Simulation summary

We ran HSE06+D3(BJ) on CrO2 (No. 160) (at the lattice parameters of MoO2) and found that its calculated band gap is 0.00 eV.

When NiAu2 (No. 65) (Amm2-ordered) is calculated with PBEsol (remark: doubtful: it relaxed to a cell whose proportions differ from the given one's by over 8%), the 589 nm reflectivity is 60.53 %, the refractive index at 589 nm is 2.734, the k (589 nm) is 3.710, the refractive index at 193 nm is 1.507 and the k (193 nm) is 1.598.

We ran PBEsol on LiTmS2 (No. 166) and found that its formation energy is -1.72 eV per atom.

When TaSe2 (R3m) (at 6 GPa) is calculated with HSE06+D3(BJ), the D(E) averaged from about 0.2 eV below to about 0.2 eV above E_F is 0.579 states/eV per atom and the avg. Fermi velocity v_F is 3.889 10⁵ m/s.

In experiments on Bi2Te3 (R-3m), the volume is 33.95 Å³/atom (diffraction). When Bi2Te3 (No. 44) is calculated with PBEsol+D3, the cell volume per atom is 33.4 Å^3/atom.

We ran r2SCAN on Hf2TiVO8 (No. 47) (remark: doubtful: the run may have ended in a false, metastable or unconverged electronic or spin state) and found that its D(E) averaged from about 0.4 eV below to about 0.4 eV above E_F is 0.233 states/eV per atom, its spin polarisation in the vicinity of the Fermi level is 99.95 %, its largest local spin magnetic moment μ_spin is 1.038 μ_B and its E − E(Imm2 ordering) is 20.08 meV atom⁻¹.

When HfNiSi2 (No. 31) is calculated with SevenNet-0 (machine-learned potential), the B_0 is 153 GPa.

When MgZnGa2Al2O8 (Imm2) is calculated with r2SCAN+D4, the calculated band gap is 4.35 eV.

When Ta5Mn4Ni (No. 123) (P = 16 GPa) is calculated with PBEsol (remark: doubtful: two programs disagree under PBEsol), the refractive index at 589 nm is 4.773, the k (589 nm) is 3.816 and the k (193 nm) is 3.184.

When AuRhO2 (No. 166) ([1-100], [0001] shear strain component = +3.6%) is calculated with BLYP (remark: doubtful), the calculated smallest valence-to-conduction band gap at the same k-point is 0.910 eV.

When ZrNbV2Ge2 (P4mm) is calculated with PBEsol+DMFT, the calculated band gap is 0.00 eV.

We ran LDA on Ga5Al3Se5S3 (P3m1) (at 3 GPa) and found that its calculated smallest valence-to-conduction band gap at the same k-point is 1.246 eV.

When Mo16AgAu (No. 12) (ε = +1.6% along [100], all other strain components zero) is calculated with HSE12, the D(E) averaged from about 0.4 eV below to about 0.4 eV above E_F is 0.601 states/eV per atom.

When NaTiPO5 (C2/c) (on the lattice of NaZrPO5) is calculated with HSE06, the calculated smallest valence-to-conduction band gap at the same k-point is 3.885 eV.

We ran PET-OMat-S (machine-learned potential) on YNi3Al2 (No. 65) and found that its cell volume per atom is 14.9 Å^3/atom.

We ran rSCAN on AlB2N2As (P3m1) and found that its cell volume per atom is 10.0 Å^3/atom.

When Sr2WTiO6 (No. 12) is calculated with PET-OMat-S (machine-learned potential), the cell volume per atom is 12.9 Å^3/atom.

We ran r2SCAN on In4AlPAs4 (No. 8) ((001) biaxial strain, ε_∥ = +2%, ε_⊥ = 0) and found that its calculated band gap is 0.43 eV.

In the lab, PbO2 (Fm-3m) shows a = 5.349 Å (fluorite). In the lab, PbO2 (tetragonal, P42/mnm) shows a density of 9.37 g/cm³. When PbO2 (Fm-3m) is calculated with r2SCAN, the D_calc is 10.49 g/cm³, the ⟨d_NN⟩ is 2.308 angstrom, the cell parameter a is 5.330 angstrom and the minimum nearest-neighbour distance for Pb is 2.308 angstrom.

We ran PBEsol on FeCoPt (No. 62) and found that its v_L (polycrystal) is 4.838 km/s, its shear sound speed (polycrystalline) is 2.263 km/s and its θ_D from the mean sound velocity is 327.4 K.

When Hf4NiPd7Sn4 (No. 215) is calculated with PBEsol, the formation energy is -0.70 eV per atom.

When InSc3N4 (No. 160) (+1.2% (0001) biaxial strain) is calculated with r2SCAN, the strain perpendicular to the (0001) plane is -0.948 %.

When Pb3Cd2Se5 (R-3m) (-1% uniaxial strain along [11-20]) is calculated with PBEsol, the cell volume per atom is 25.7 Å^3/atom.

We ran PBEsol on Mg2Hg2Se3Te (R3m) and found that its D_calc is 5.844 g/cm³, its ⟨d_NN⟩ is 2.626 angstrom, its cell parameter a is 4.357 angstrom, its lattice parameter c is 42.22 angstrom and its ⟨d⟩ from the Mg site to its 4 NNs is 2.607 angstrom.